HSE06 hybrid DFT gives C10H10Br2N2Pd (C2/m) (remark: doubtful: it includes the strain energy of another functional's geometry) a ΔHf of -0.13 eV/atom. DFT (PBEsol) gives L10 PdFe a net magnetic moment μ of 1.63 Bohr magnetons per atom. When Fe0.5Pd0.5 (alloy, Fm-3m) is measured, the saturation moment per atom is 1.586 μB. r2SCAN meta-GGA gives InZr2N (P63/mmc, hexagonal) (+1.6% (0001) biaxial strain) a volume per atom of 17.8 A^3/atom. r2SCAN meta-GGA gives NbAl6 (C2/m) (+0.8% uniaxial strain along [001]) a D(E) averaged from about 0.2 eV below to about 0.2 eV above EF of 0.453 states/eV per atom, an energy relative to the unstrained structure of 0.557 meV atom⁻¹ and a σ (uniaxial, tension positive) of 1.482 GPa.